Computed values

* Ca2YAgSe4 (space group P2/m): r²SCAN formation enthalpy -1.84 eV/atom
* ScInN2 (space group Cm): HISS cell volume per atom 14.6 Å3/atom
* GeHfO4 (space group Cmmm): r²SCAN cell volume per atom 11.0 Å3/atom [experimental value: GeHfO4 (I41/a): volume 10.34 Å³/atom (diffraction)]
* Ba3 S1 Se2 (space group P-3m1): HSE lattice constant a 4.636 Å, c 11.37 Å, crystallographic density Dx 4.724 g/cm^3, average distance from each atom to its closest neighbor 3.268 Å, average distance between Ba and its 6 nearest neighbours 3.280 Å
* MgYPtGe2 (space group I-4m2): HSE calculated energy gap 0.00 eV
* Ru3Zr2Si (space group P-3m1): PET-OMAD-S (machine-learned potential) polycrystalline transverse sound velocity 3.251 km s⁻¹, elastic-constant Debye temperature TD 435.5 K
* Mo1 Ta1 Ti1 W1 (space group Cmm2): SG4 formation enthalpy -0.05 eV/atom
* ordered NiAl0.5Ga0.5 (space group P4/mmm), lattice fixed to that of Pd2AlGa: GGA-PBEsol (remark: without LO-TO splitting) maximum zone-center phonon frequency (no LO-TO splitting) 207 1/cm
* Ag1 F6 K1 Zr1 (space group P312), under an applied pressure of 20 GPa: LDA cell volume per atom 11.9 Å3/atom
* C1 Hf1 N1 Ti1 (space group P-6m2): r²SCAN cell volume per atom 11.0 Å3/atom
* ordered In0.25Al0.75As (space group I-42m): GGA-PBEsol cell volume per atom 24.1 Å3/atom
* Hf1 K2 O6 Te1 (space group Fm-3m): RS-DDH calculated energy gap 5.12 eV